Computed values

formula  symmetry  case  observed  method  remark  result
xenotime terbium orthophosphate  -  -  -  r²SCANh  the highest of several in any direction  LO(Γ) frequency 1201 cm-1
CeRu₂Si₂  I4/mmm, No. 139  -  a = 4.185, c = 9.794 Å (diffraction)  HSE06  -  lattice parameter a 4.204 Å; c-axis lattice parameter 9.792 Å
tetragonal lanthanum oxychloride  -  on the r2SCAN structure  -  HISS  -  computed minimum vertical gap between the valence and conduction bands 6.39 eV
Na₂ZnSn₂S₆  Fdd2, No. 43  -  -  vdW-DF-cx  -  ΔH_f -0.73 eV per atom